DFT results

orthorhombic AlCuPd2 (Cmmm) by PET-OMat-S (machine-learned potential) -> average volume per atom 14 Å3/atom
monoclinic Pb3MgSeSTe2 (Pm) by MACE-MPA-0 (machine-learned potential) -> average volume per atom 34 Å3/atom
tetragonal SnCaAs2 (I-42d) by GGA-PBEsol -> average volume per atom 28 Å3/atom
A15 Mo3Si (Pm-3n) by GGA-PBEsol -> average volume per atom 14 Å3/atom [measured: volume 14.61 Å³/atom (diffraction)]
Ge7Si3 (R3m) by optB86b-vdW -> average volume per atom 23 Å3/atom
CrB-type vanadium monoboride, -0.8% uniaxial deformation along [010] by r²SCAN -> average volume per atom 9 Å3/atom [measured: unstrained VB (Cmcm): volume 9.43 Å³/atom (diffraction)]
hexagonal Al3CoNb3Si2 (P-62m) by GGA-PBEsol -> average volume per atom 14 Å3/atom
monoclinic AlSn3Ca2 (Cm) by DFT-LDA -> average volume per atom 25 Å3/atom
orthorhombic ZnBeSeTe (Pmm2), +1% uniaxial deformation along [001] by r²SCAN -> average volume per atom 23 Å3/atom
Cu2Sb-type manganese aluminum germanide (P4/nmm) by r²SCAN -> average volume per atom 15 Å3/atom [measured: volume 15.15 Å³/atom (diffraction)]
LaHfAs2 (R-3m) by MACE-MPA-0 (machine-learned potential) -> average volume per atom 24 Å3/atom
rhombohedral TaCaN2 (R-3m) by GGA-PBEsol -> average volume per atom 12 Å3/atom
BaAg2P4 (Fddd) by HSE -> average volume per atom 23 Å3/atom
LiInSeS (I212121) by SevenNet-l3i5 (machine-learned potential) -> average volume per atom 25 Å3/atom
monoclinic MoP2 (molybdenum diphosphide) (C2/m), P = 6 GPa by r²SCAN -> average volume per atom 14 Å3/atom
orthorhombic Rb3FrBr4 (Cmmm) by B1WC -> average volume per atom 43 Å3/atom
tetragonal GaZn2AgSe4 (I-42m), -2.4% uniaxial deformation along [110] by PET-OMat-S+D3(BJ) (machine-learned potential) -> average volume per atom 23 Å3/atom
rhombohedral NbZrC2 (R-3m) by r²SCAN -> average volume per atom 12 Å3/atom
beta-diplatinum silicide by r²SCAN -> average volume per atom 15 Å3/atom [measured: Pt2Si (I4/mmm): volume 15.49 Å³/atom (diffraction)]
tetragonal Al2Ni4TiSc (P4/mmm) by GGA-PBEsol -> average volume per atom 13 Å3/atom
rhombohedral Pd2BaSb (R-3m) by revTPSS -> average volume per atom 25 Å3/atom
orthorhombic Zn3CdSeTe3 (Amm2), biaxially strained by +1% in the (010) plane by GGA-PBEsol -> average volume per atom 28 Å3/atom
rhombohedral CdPb3Se2Te2 (R3m) by r2SCAN+SOC -> average volume per atom 39 Å3/atom
monoclinic zirconia (P21/c), P = 5 GPa by PET-OMAD-S (machine-learned potential) -> average volume per atom 11 Å3/atom [measured: ZrO2 (P21/c) at ambient pressure: volume 11.70 Å³/atom (diffraction)]